With N12, we obtain for cubic cadmium selenide in F-43m, cubic (under uniaxial strain of -1.5% in the [110] direction) an atomic volume of 28.3 Å³ per atom. Experiment gives unstrained CdSe (P63mc) a volume of 28.05 Å³/atom (diffraction).
With DFT-HSE06, we obtain for NaAlVO4 in I-4 an atomic volume of 14.7 Å³ per atom.